First-principles data

Within DFT-HSE06, hexagonal AlO$_{3}$Sc (P6$_{3}$/mmc) is found to have an average volume per atom of 10.3 Å3/atom. As measured, AlO3Sc (Pnma) has a volume of 9.30 Å³/atom (293 K, diffraction).

Within DFT-r2SCAN, orthorhombic As$_{3}$C$_{12}$Ge$_{3}$Ta$_{4}$V$_{12}$ (Pmm2) (remark: the magnetic order is undecided) is found to have a maximum local magnetic moment of 0.66 μ_B, a saturation magnetic polarisation J$_{s}$ of 0.00 T and an abs(P(E$_{F}$)) of 0.00 %.

Within DFT-HSE06, monoclinic O$_{3}$Rb$_{2}$Zn$_{2}$ (C2/m) is found to have a calculated direct gap E$_{g}$^dir of 3.02 eV, a calculated E$_{g}$^SOC of 3.02 eV, a density of 4.97 g/cc and an E$_{compound}$ − E$_{competing}$ phases of 20 meV/atom.

rhombohedral Gd$_{3}$O(CO$_{3}$)$_{3}$(OH) (R3) was studied in DFT-HSE06, where its calculated bandgap energy equals 6.59 eV.

tetragonal Cd$_{2}$GaLiTe$_{4}$ (I$\bar{4}$) was studied in DFT-HSE06, where its magnetic moment per atom equals 0.00 μB/atom.

Within DFT-r2SCAN, orthorhombic CsS$_{2}$Ti (Immm) is found to have a calculated bandgap energy of 0.80 eV.

tetragonal AsCdRb (P4/nmm) was studied in r2SCAN+rVV10, where its magnetic moment per atom equals 0.00 μB/atom.

Within G0W0@r2SCAN (with r2SCAN's spin-orbit coupling added), monoclinic La$_{2}$O$_{12}$Rb$_{3}$V$_{3}$ (C2/c) is found to have a minimum vertical band gap from one-shot GW with spin-orbit coupling of 6.18 eV and a calculated minimum direct gap minus fundamental gap from G0W0 with spin-orbit coupling of 0.02 eV.

Within DFT-r2SCAN, monoclinic IrNiP$_{6}$ (C2/m) is found to have a magnetic moment per atom of 0.04 μB/atom.

orthorhombic BF$_{4}$In (Pnma) was studied in r2SCAN+rVV10, where its bulk modulus B equals 23 GPa.

Within r2SCAN+rVV10, rhombohedral AlAsBeGaSbTe$_{2}$Zn (R3m) is found to have a bulk modulus B of 60 GPa.

triclinic GaO$_{8}$Ti$_{3}$ (P$\bar{1}$) was studied in r2SCAN+U, where its bulk modulus B equals 174 GPa.